* Nb4ZnC2As [P-6m2], +0.75% biaxial strain in the (0001) plane: DFT-r2SCAN unit-cell edge length a 3.275 Å, unit cell dimension c 12.55 Å, crystallographic density Dx 7.633 g/cm^3, average nearest-neighbor distance 2.340 Å, minimum distance from Nb to its nearest neighbors 2.186 Å, longest Nb–neighbour distance in the first coordination sphere 2.246 Å
* C18H10F2N2O4 [P21/c], at 2 GPa: rVV10 unit-cell edge length a 11.94 Å, unit cell dimension c 17.43 Å, crystallographic density Dx 1.832 g/cm^3, average nearest-neighbor distance 1.185 Å, ΔV/V -7.807 %
* Y3GaSe2 [Immm], under an applied pressure of 3 GPa: DFT-r2SCAN unit-cell edge length a 3.958 Å, b lattice parameter 5.748 Å, unit cell dimension c 12.51 Å, crystallographic density Dx 5.769 g/cm^3, average nearest-neighbor distance 2.864 Å, minimum distance from Se to its nearest neighbors 2.874 Å
* MgV2F12 [I-42d]: PBE+U unit-cell edge length a 7.555 Å, unit cell dimension c 15.85 Å
* Ta3VCo2 [Fmm2]: DFT-r2SCAN unit-cell edge length a 4.903 Å, b lattice parameter 8.468 Å, unit cell dimension c 8.457 Å, crystallographic density Dx 13.46 g/cm^3, average nearest-neighbor distance 2.520 Å
* CoPtPdSi3 [P4mm], under an applied pressure of 20 GPa: DFT-r2SCAN unit-cell edge length a 2.809 Å, unit cell dimension c 9.013 Å, crystallographic density Dx 10.38 g/cm^3, average nearest-neighbor distance 2.452 Å, minimum distance from Co to its nearest neighbors 2.339 Å, longest Co–neighbour distance in the first coordination sphere 2.350 Å
* MnCo5Ga6 [Immm]: DFT-PBEsol unit-cell edge length a 3.993 Å, b lattice parameter 5.816 Å, unit cell dimension c 11.99 Å, crystallographic density Dx 9.159 g/cm^3, average nearest-neighbor distance 2.457 Å
* Ta3W3Mo2 [Immm], -1.2% uniaxial strain along [001]: DFT-r2SCAN unit-cell edge length a 3.214 Å, b lattice parameter 4.577 Å, unit cell dimension c 17.88 Å, crystallographic density Dx 16.24 g/cm^3, average nearest-neighbor distance 2.720 Å, minimum distance from Ta to its nearest neighbors 2.758 Å
* HfSc2PdCu2Zn3 [Amm2]: DFT-r2SCAN unit-cell edge length a 3.389 Å, b lattice parameter 12.25 Å, unit cell dimension c 7.072 Å, crystallographic density Dx 7.899 g/cm^3, average nearest-neighbor distance 2.623 Å, minimum distance from Sc to its nearest neighbors 2.755 Å
* GeH4 [I-43m]: HSE06+D3 (remark: doubtful: two programs disagree under rev-vdW-DF2) unit-cell edge length a 5.397 Å
* Ti5MoCo4 [P4/mmm], biaxial ε∥ = +2.25%, (001) plane: DFT-r2SCAN unit-cell edge length a 3.099 Å, unit cell dimension c 14.45 Å, crystallographic density Dx 6.829 g/cm^3, average nearest-neighbor distance 2.604 Å, minimum distance from Ti to its nearest neighbors 2.560 Å, longest Ti–neighbour distance in the first coordination sphere 3.099 Å
* Cd2HgZnS4 [Pm], biaxial ε∥ = +3%, (001) plane: DFT-r2SCAN unit-cell edge length a 6.878 Å, b lattice parameter 4.185 Å, unit cell dimension c 6.862 Å, crystallographic density Dx 5.205 g/cm^3, average nearest-neighbor distance 2.467 Å, minimum distance from Hg to its nearest neighbors 2.560 Å
* huanzalaite (magnesium tungstate), uniaxially strained by +0.75% along [100]: DFT-PBEsol unit-cell edge length a 4.724 Å, b lattice parameter 5.667 Å, unit cell dimension c 4.924 Å, crystallographic density Dx 6.857 g/cm^3, average nearest-neighbor distance 1.883 Å, minimum distance from W to its nearest neighbors 1.805 Å [measured: MgWO4 (wolframite, P2/c): a = 4.689, b = 5.675, c = 4.928 Å (powder x-ray diffraction, on the paper's own axes); unstrained MgWO4 (P2/c): density = 6.89 g/cm³]
* fergusonite gadolinium niobate, biaxial ε∥ = +2%, (001) plane: DFT-PBEsol unit-cell edge length a 7.194 Å, b lattice parameter 11.25 Å, unit cell dimension c 5.109 Å, crystallographic density Dx 6.849 g/cm^3, average nearest-neighbor distance 1.955 Å, minimum distance from O to its nearest neighbors 1.857 Å [measured: GdNbO4 (C2/c): b = 11.09 Å (diffraction, on the paper's own axes)]
* Y2CF2 [P-3m1]: DFT-PBEsol unit-cell edge length a 3.627 Å, unit cell dimension c 6.327 Å, crystallographic density Dx 5.249 g/cm^3, average nearest-neighbor distance 2.387 Å [measured: a = 3.665, c = 6.297 Å (300 K, powder XRD)]
* Cd5Zn2Se7 [R3m], +1.5% biaxial strain in the (0001) plane: DFT-HSE06 unit-cell edge length a 4.310 Å, unit cell dimension c 72.50 Å, crystallographic density Dx 5.319 g/cm^3, average nearest-neighbor distance 2.588 Å, minimum distance from Se to its nearest neighbors 2.464 Å, longest Se–neighbour distance in the first coordination sphere 2.662 Å